{"formula": "Ta2Mo2CN", "sg": "Imm2", "xc": "GGA-PBEsol", "compression modulus [GPa]": 285}
{"formula": "Ac1 Cu1 O6 Te1", "sg": "P312, #149", "xc": "GGA-PBEsol", "compression modulus [GPa]": 129}
{"formula": "La1 Mg2 Nb1 O6", "sg": "R3, #146", "xc": "GGA-PBEsol", "compression modulus [GPa]": 123}
{"formula": "Ca1 Sb8 Sr3", "sg": "Cm, #8", "xc": "r²SCAN", "compression modulus [GPa]": 35}
{"formula": "Ba1 Cs2 S1 Se3 Zn2", "sg": "Cm, #8", "xc": "PET-OMat-S (machine-learned potential)", "compression modulus [GPa]": 19}
{"formula": "Ni1 Ta5", "sg": "C2/m, #12", "xc": "PET-OMat-S (machine-learned potential)", "compression modulus [GPa]": 197}
{"formula": "Ga1 N4 Zn3", "sg": "P4̄3m, #215", "xc": "BEEF-vdW", "compression modulus [GPa]": 130}
{"formula": "Ba2 Cu1 Se3", "sg": "Immm, #71", "xc": "MACE-MPA-0 (machine-learned potential)", "compression modulus [GPa]": 37}
{"formula": "Al1 Mg1 Pt6", "sg": "Fm3̄m, #225", "xc": "PET-OMat-S (machine-learned potential)", "compression modulus [GPa]": 187}
{"formula": "F1 H2 K1 Na2", "sg": "Amm2, #38", "xc": "GGA-PBEsol", "compression modulus [GPa]": 26}
{"formula": "InGaAlN3", "sg": "P3m1", "xc": "PET-OMat-S (machine-learned potential)", "compression modulus [GPa]": 152}
{"formula": "Al2 C2 Sr1", "sg": "P3̄m1, #164", "xc": "GGA-PBEsol", "compression modulus [GPa]": 122}
{"formula": "Al1 Ga2 N4 Y1", "sg": "Pm, #6", "xc": "SevenNet-l3i5 (machine-learned potential)", "compression modulus [GPa]": 148}
{"formula": "Al2 In3 N2 P3", "sg": "R3m, #160", "xc": "GGA-PBEsol", "compression modulus [GPa]": 92}
{"formula": "TiNbAlC", "sg": "P-6m2", "xc": "GGA-PBEsol", "compression modulus [GPa]": 169, "measured": "TiNbAlC (alloy, P63/mmc): bulk modulus 183 GPa (synchrotron XRD in diamond anvil cell)"}
{"formula": "Ba1 Cu1 Ir2", "sg": "R3m, #160", "xc": "GGA-PBEsol", "compression modulus [GPa]": 100}